Formula & Symmetry & System & measured & Functional & Remark & Result \\
\hline
BiSbSe2S2 & Cmc21 & - & - & vdW-DF-cx & - & interlayer sliding barrier 2.13 meV Å⁻² \\
tetragonal Cu2ZnSiS4 & I-42m & - & - & r2SCAN+rVV10 & - & magnetic moment per atom 0.0 μB per atom \\
tetragonal Ba6Sc2HfNbO12Br2 & P4mm & - & - & r2SCAN+rVV10 & - & average volume per atom 17 Å^3/atom \\
trigonal lithium tantalum selenide Li5Ta6Se12 & P-31m & - & - & r2SCAN & - & bulk elastic modulus 64 GPa \\
CaSiN2 & I-42d & - & - & r2SCAN+rVV10 & - & E_form -1.5 eV atom⁻¹ \\
K4PtSn5Ge4 & I4mm & - & - & r2SCAN+rVV10 & - & average volume per atom 34 Å^3/atom \\
orthorhombic aluminum molybdenum rhenium nitride Al4Mo5ReN12 & Amm2 & - & - & r2SCAN & - & average volume per atom 10 Å^3/atom \\
monoclinic ordered Mg0.5Zn0.5BeTe2 & Pc & - & - & a search for surface states (r2SCAN) & may differ on a face or cut of like energy & calculated combined extension of occupied and unoccupied surface states into the gap 0.09 eV; calculated band gap narrowing due to occupied surface states 0.00 eV; calculated intrusion of empty surface bands into the bulk gap 0.09 eV \\
tetragonal barium zinc oxide BaZn3O4 & I-42m & - & - & r2SCAN+rVV10 & - & G 32 GPa; Young's modulus 86 GPa \\
(150) orthorhombic tungsten cobalt boride WCoB3 surface & Cmcm & spin-unpolarized & - & r2SCAN & - & surface energy γ 1.7 J m-2 \\
triclinic GeAs2O7 & P-1 & - & - & r2SCAN+rVV10 & - & electron density-of-states effective mass 0.45 m_e; hole density-of-states effective mass 6.93 m_e; minimum interband spacing to the next-higher band over near-edge electron states 1.97 eV; lightest principal electron mass 0.43 m_e; maximum directional electron effective mass 0.49 m_e; energy separation between the CBM and the opposite-spin conduction band edge 0.00 eV \\
Mn2TiN3 & P4/mmm & - & - & r2SCAN & - & largest local moment 3.45 μB; Js 0.00 T; abs(P(EF)) 0.00 %; E(lowest non-FM order) − E(FM) -70 meV per magnetic atom \\
orthorhombic vanadium silicide VSi2 & Cmcm & - & VSi2 (P6422): volume 12.82 Å³/atom (diffraction) & PBEsol & - & average volume per atom 13 Å^3/atom \\
Sr3Zr4N7 & P21/m & - & - & r2SCAN & - & bulk elastic modulus 150 GPa \\
triclinic CsSe3S3 & P-1 & - & - & r2SCAN+rVV10 & - & average volume per atom 31 Å^3/atom \\
triclinic ruthenium phosphide RuP & P-1 & - & - & HSE06 & - & calculated electronic band gap 0.0 eV \\
triclinic barium chromium vanadium fluoride Ba16CrV7F48 & P-1 & - & - & r2SCAN+U & - & bulk elastic modulus 40 GPa \\
ZnSnP2 & R3m & - & ZnSnP2 (chalcopyrite, I-42d): bulk modulus 69.4 GPa (298 K) & r2SCAN+rVV10 & - & bulk elastic modulus 73 GPa \\
orthorhombic MgNiGeO4 & Imma & - & - & HSE06 & - & calculated lowest direct bandgap 4.15 eV \\
monoclinic scandium germanide Sc7Ge4 & C2/m & - & - & r2SCAN & - & bulk elastic modulus 86 GPa \\
CeZr6Sn16TcO48 & C2/m & - & - & r2SCAN & the magnetic order is undecided & largest local moment 1.84 μB; Js 0.04 T; E(lowest non-FM order) − E(FM) 0.0 meV per magnetic atom \\
NbN & P4/nmm & (001) surface & - & the study of adsorption in HSE06 (starting from r2SCAN's structures) & - & ΔE_H* (HSE06) -0.11 eV \\
cubic Zr4BN3 & Pm-3m & - & - & r2SCAN & - & bulk elastic modulus 234 GPa \\
hexagonal beryllium telluride BeTe & P63mc & - & BeTe (F-43m): cohesive energy 661 kJ/mol, or 3.43 eV per atom (heats of formation); BeTe (zincblende, F-43m): density 5.09 g/cm³ (calculated density) & r2SCAN+rVV10 & - & D_calc 5.07 g/cm^3; E_hull (compound itself excluded from the hull) -459 meV per atom; cohesive energy 3.65 eV atom⁻¹ \\
G-phase Ti6Co7Al16 & - & - & - & r2SCAN & - & D_calc 4.71 g/cm^3; E_hull (compound itself excluded from the hull) 23 meV per atom; cohesive energy 4.58 eV atom⁻¹; N(EF) 0.62 per eV per atom \\
(001) tetragonal titanium tantalum nickel telluride Ti2Ta3Ni13Te2 surface & P-4m2 & - & - & RPBE & - & RPBE adsorption energy of H -0.19 eV; RPBE adsorption energy of S 1.63 eV; difference in energy of adsorption (H minus S) at the GGA-RPBE level -1.82 eV \\
triclinic GeSiS3 & P1 & - & - & r2SCAN+rVV10 & - & D_calc 2.69 g/cm^3; E_hull (compound itself excluded from the hull) 44 meV per atom; cohesive energy 4.14 eV atom⁻¹ \\
Ca(HSO4)2 & P-1 & - & - & r2SCAN+rVV10 & - & G 11 GPa; Young's modulus 28 GPa \\
monoclinic PbCu4Co6Mn2O16 & C2/m & - & - & r2SCAN+U & - & G 56 GPa; Young's modulus 147 GPa \\
monoclinic Na3Mo3BiSbAs & P21/m & - & - & a learned potential, on a structure that the potential relaxed and DFT didn't & - & equilibrium volume V0 from ML force field relaxation only (no DFT relaxation) 22.59 Å^3/atom; energy of formation ΔEf from a machine-learned interatomic potential at the geometry optimized with that potential rather than DFT -0.223 eV atom⁻¹; machine-learned force field energy above the hull of competing phases (MLFF-optimised geometry, not optimised by DFT) 105 meV per atom \\
(11-2) monoclinic zinc aluminum tantalum oxide ZnAlTaO5 surface & Cc & - & - & r2SCAN & - & surface energy γ 1.2 J m-2 \\
rhombohedral RbZr4O2N3 & R-3m & - & - & r2SCAN & - & E_form -2.2 eV atom⁻¹ \\